{"formula": "cubic AlF3", "xc": "r²SCAN", "average volume per atom [A^3/atom]": 11.6, "experiment": "AlF3 (R-3c): volume 10.92 Å³/atom (diffraction)"}
{"formula": "SnSSe", "sg": "Cm", "case": "sheet, 1 layer", "xc": "PBE+D3(BJ)", "cleavage energy Ecl [J m-2]": 0.33}
{"formula": "sylvite (KCl)", "case": "(001) surface, 15.6 Å film", "xc": "PBE+D3", "remark": "doubtful: it includes the strain energy of another functional's geometry", "γ_surf [J m-2]": 0.23, "experiment": "surface energy 0.11 J/m² ((001) face, extrapolated to 0 K, cleavage or contact angle)"}
{"formula": "magnesium cadmium mercury fluoride (Mg6CdHgF16)", "sg": "C2/m", "xc": "DFT-LDA", "remark": "doubtful: it includes the strain energy of another functional's geometry", "mixing energy relative to Mg3CdF8 and Mg3HgF8 in the P2/m structure [meV/atom]": 1.000}